First-principles data

PBEsol+DMFT gives MnMoVGe [F-43m] (remark: not the ground state) a max. long-lived d moment (PM state) of 1.539 Bohr magnetons, a largest instantaneous d-electron local moment of 2.485 Bohr magnetons and a mass enhancement m*/m of 2.350.
PBEsol+DMFT gives MnVSe3 [P21/m] (+0.75% biaxial strain in the (001) plane) a max. long-lived d moment (PM state) of 3.792 Bohr magnetons and a largest instantaneous d-electron local moment of 3.929 Bohr magnetons.
DFT-r2SCAN predicts that Sr6AsP2At3 [C2/m] (uniaxial [100] strain of +2%, laterally clamped) (remark: doubtful) has a hole effective mass m_h* harmonically averaged over directions of 0.827 m_0.
rVV10 gives Sn3In [I-42d] (remark: doubtful: it includes the strain energy of another functional's geometry) a ΔH_f of 0.0 eV per atom.
evGW0@r²SCAN gives PtSnS3Se [Pm] a calculated E_g^dir of 2.264 eV and a median energy of optical excitations of 4.849 eV.
DFT-HSE06 gives Sn3Mg4S7 [Imm2] a calculated energy gap of 0.6 eV.
PET-OMAD-S (machine-learned potential) gives Ag2Au4Y [I4/mmm] a ΔH_f of -0.4 eV per atom.
DFT-HSE06 predicts that CsICl6 [R-3] has a V/N of 34 Å³/atom.
DFT-PBEsol gives BiCaAsO6 [P312] a V/N of 13 Å³/atom.
MS-B86bl gives Al5NAs2Sb2 [Cm] (at 0.5 gigapascals) an optical reflectivity at a wavelength of 589 nm of 29.78 %, a n(589 nm) of 3.373, an optical extinction coefficient at a wavelength of 589 nm of 0.301, a n(193 nm) of 1.249 and an optical extinction coefficient at a wavelength of 193 nm of 2.471.
MACE-MPA-0+D3(BJ) (machine-learned potential) gives CO2 [Pbcn] (at 6 gigapascals) a V/N of 12 Å³/atom. In experiments on CO2 (Pa-3) at ambient pressure, the volume is 14.82 Å³/atom (150 K, diffraction).
HSE06+BSE gives fcc Ar [Fm-3m] a lowest direct exciton binding energy of 2.460 eV, a photon energy of the first optically allowed exciton resonance of 7.740 eV and a refractive index at 589 nm including excitonic effects of 1.397. When Ar (Fm-3m) is measured, the exciton binding energy is 2.1 eV (solid, Frenkel exciton, gap minus lowest exciton energy) and the refractive index is 1.291 (solid, at 589 nm, 20 K).
HSE12s predicts that Ga2ZnBa [Cmcm] has a V/N of 25 Å³/atom.
r²SCAN-L predicts that SnHfS2Te2 [P-3m1] has a DOS within ~0.2 eV of E_F of 0.176 states/eV per atom.
DFT-HSE06 predicts that AlAgRu3Mo3 [Pmm2] has a ΔH_f of 0.2 eV per atom.
AM05 predicts that B2 IrTi has a V/N of 15 Å³/atom. Experiment gives IrTi (P4/mmm) a volume of 15.21 Å³/atom (diffraction).